Simulation summary

compound & space group & case & method & result & observed \\
\hline
Ag3VO4 & Cc & - & HSEsol & calculated lowest direct bandgap 2.86 eV; calculated density 6.20 g/cm3; energy relative to the most stable decomposition products 43 meV per atom & - \\
Na2SnOsO6 & R3 & - & HSE & calculated lowest direct bandgap 1.84 eV & - \\
FeBiO$_3$ & Cc & - & HSE & calculated lowest direct bandgap 3.26 eV & - \\
TiPtSF$_6$ & I$\bar{4}$2d & - & r²SCAN+U+rVV10 & calculated lowest direct bandgap 2.16 eV & - \\
Mo$_2$O$_5$ & C2/c & - & PBE0 & calculated lowest direct bandgap 2.06 eV; calculated density 4.29 g/cm3 & - \\
Mg$_4$Te$_3$S & Amm2 & - & HSE & calculated lowest direct bandgap 2.54 eV; calculated SOC-corrected band gap 2.39 eV & - \\
Mo$_4$CrO$_{15}$ & P1 & - & r²SCAN+rVV10 & calculated lowest direct bandgap 2.03 eV & - \\
HgReCl6 & R3 & - & HSE & calculated lowest direct bandgap 2.53 eV & - \\
Mo$_3$S$_7$ & P$\bar{1}$ & - & r²SCAN+rVV10 & calculated lowest direct bandgap 1.11 eV & - \\
Be$_2$Cu$_3$O$_5$ & Pmmm & - & r²SCAN+U & calculated lowest direct bandgap 1.10 eV & - \\
Zr$_2$AlSe$_6$ & P2$_1$/m & - & r²SCAN+rVV10 & calculated lowest direct bandgap 0.34 eV & - \\
TlAcPo$_2$ & R$\bar{3}$m & - & HSE & calculated lowest direct bandgap 1.60 eV; calculated SOC-corrected band gap 0.95 eV & - \\
CsLi3TiS4 & P-1 & - & HSEsol & calculated lowest direct bandgap 3.54 eV; calculated SOC-corrected band gap 3.42 eV; calculated density 2.73 g/cm3; energy relative to the most stable decomposition products 30 meV per atom & - \\
LaTiVO6 & P-1 & no spin & r²SCAN & calculated lowest direct bandgap 2.96 eV & - \\
YBO$_3$ & Pnma & - & r²SCAN & calculated lowest direct bandgap 4.19 eV & - \\
LiSi2N3 & Cmc21 & - & HSE & calculated lowest direct bandgap 6.99 eV; calculated density 3.01 g/cm3; energy relative to the most stable decomposition products -106 meV per atom & - \\
Y2BeO4 & I4/mmm & - & HSE & calculated lowest direct bandgap 4.48 eV & - \\
InCuBi$_2$O$_6$ & P1 & - & r²SCAN+rVV10 & calculated lowest direct bandgap 0.44 eV & - \\
WTiMn$_2$O$_6$ & P1 & - & HSE & calculated lowest direct bandgap 1.83 eV; calculated density 6.50 g/cm3; energy relative to the most stable decomposition products 102 meV per atom & - \\
MgSe & P$\bar{4}$3m & - & r²SCAN+rVV10 & calculated lowest direct bandgap 3.31 eV & MgSe (zincblende, F-43m): band gap = 4.0 eV \\
Lu2ZrO5 & P-1 & - & r²SCAN & calculated lowest direct bandgap 4.00 eV & - \\
Al$_2$CaP$_2$Te & R3m & - & HSE & calculated lowest direct bandgap 1.39 eV & - \\
Ca3HfO5 & Pmma & no spin & r²SCAN & calculated lowest direct bandgap 4.02 eV & - \\
K$_{14}$Se$_3$P$_4$O$_{16}$ & P1 & - & HSE & calculated lowest direct bandgap 2.22 eV; calculated SOC-corrected band gap 2.00 eV & - \\
wurtz-stannite CdAg$_2$GeS$_4$ & - & - & HSE & calculated lowest direct bandgap 1.76 eV & CdAg2GeS4 (Pna21): band gap = 2.32 eV (UV/vis/NIR diffuse reflectance) \\
IrLi$_4$O$_4$ & P2/c & - & HSE & calculated lowest direct bandgap 1.31 eV & - \\
R-Nb$_2$O$_5$ & - & - & r²SCAN & calculated lowest direct bandgap 3.36 eV & Nb2O5 (orthorhombic, Pbam): band gap = 3.5 eV \\
RuFeNiMgO$_6$ & R3 & - & HSE & calculated lowest direct bandgap 2.62 eV; calculated density 5.47 g/cm3; energy relative to the most stable decomposition products 18 meV per atom & - \\
AgHg2GaS4 & I-4 & - & HSE & calculated lowest direct bandgap 1.11 eV & - \\
H$_3$O$_2$Fe$_2$As$_4$F$_{25}$ & Pmn2$_1$ & - & r²SCAN+U+rVV10 & calculated lowest direct bandgap 3.14 eV & - \\
BaZrB$_2$O$_6$ & R$\bar{3}$c & - & HSE & calculated lowest direct bandgap 6.03 eV & - \\
FeMoO3 & P-31c & - & r²SCAN+U & calculated lowest direct bandgap 1.45 eV & - \\